Computed values

With PBEsol, we obtain for hcp Ni (FM ordering) an average volume per atom of 10.4 Å³ per atom. When Ni (Fm-3m) is measured, the volume is 10.94 Å³/atom (diffraction).
Calculations on the Li-Ag compound LiAg7 (space group Fm-3m, #225) with PET-OMAD-S (machine-learned potential) yield an average volume per atom of 16.3 Å³ per atom.
With PBEsol, we obtain for alpha-quartz GeO2 an average volume per atom of 13.6 Å³ per atom. Measurements on it find a volume of 13.53 Å³/atom (diffraction).
Calculations on CoSe2TaTe2 (space group P-6m2, #187) with rVV10 yield an average volume per atom of 23.5 Å³ per atom.
Calculations on CsCl-type CaHg (space group Pm-3m) with PBE+D3 yield an average volume per atom of 26.5 Å³ per atom.
Calculations on MgCuZn (space group Imma) (+2% uniaxial strain along [100]) with SevenNet-0 (machine-learned potential) yield an average volume per atom of 15.4 Å³ per atom.
Calculations on InAg3Li4S4 (space group P-43m) with PBE yield an average volume per atom of 19.7 Å³ per atom.
With PBE, we obtain for ruthenium cobalt nickel silicide (RuCoNi2Si8) (space group P2/m, #10) (-1.5% isotropic strain within the (001) plane) an average volume per atom of 13.5 Å³ per atom.